Calculated properties

According to r2SCAN+rVV10, triclinic C42H24N16Te2 [P-1] (remark: doubtful: the cell isn't fully relaxed) has an average volume per atom of 11.8 Å3/atom. At the r2SCAN level, orthorhombic Cd2Cu3Ni3 [Pmmm] shows an average volume per atom of 12.9 Å3/atom. At the GFN1-xTB (tight binding) level, B1 indium(III) nitride (biaxially strained by -0.8% in the (001) plane) shows an average volume per atom of 14.2 Å3/atom. When unstrained InN (P63mc) is measured, the volume is 15.39 Å³/atom (diffraction). According to PBEsol, tetragonal CLaMn2Si2 [P4/mmm] (ferromagnetic (001) sheets with alternating magnetization) has an average volume per atom of 13.6 Å3/atom. At the SevenNet-0 (machine-learned potential) level, orthorhombic calcium tetraborate (CaB4O7) [Cmcm] (biaxially strained by +1.2% in the (001) plane) shows an average volume per atom of 8.6 Å3/atom. According to PET-OMat-S (machine-learned potential), tetragonal Cr2Si2Y [I4/mmm] (biaxially strained by +2% in the (001) plane) has an average volume per atom of 16.5 Å3/atom. At the r2SCAN level, orthorhombic bismuth orthovanadate (BiVO4) [Cmcm] shows an average volume per atom of 16.0 Å3/atom. Experimentally, BiVO4 (Pbcn) has a volume of 13.51 Å³/atom (diffraction). According to rev-vdW-DF2, orthorhombic BrCoFeP [Pmm2] has an average volume per atom of 17.2 Å3/atom. According to r2SCAN, tetragonal FeGa2Ni [P4/mmm] has an average volume per atom of 11.8 Å3/atom. At the r2SCAN+SOC level, tetragonal Cu9GeIn2 [P4/mmm] shows an average volume per atom of 13.3 Å3/atom. At the PBEsol level, Pb6Ge3Si5 [R3m] shows an average volume per atom of 28.5 Å3/atom. At the PET-OMAD-S (machine-learned potential) level, rhombohedral GaN5Sc2Y2 [R-3m] shows an average volume per atom of 12.0 Å3/atom. According to rVV10, monoclinic HfS2Se2Sn [Cm] has an average volume per atom of 25.3 Å3/atom. According to WC, tetragonal Ag5Li3 [P4/mmm] has an average volume per atom of 17.1 Å3/atom. According to PBEsol, La2FeCoO6 [R-3] (-2.25% uniaxial strain along [0001]) has an average volume per atom of 11.0 Å3/atom. According to OFR2, hexagonal CInOY [P6_3mc] has an average volume per atom of 15.5 Å3/atom.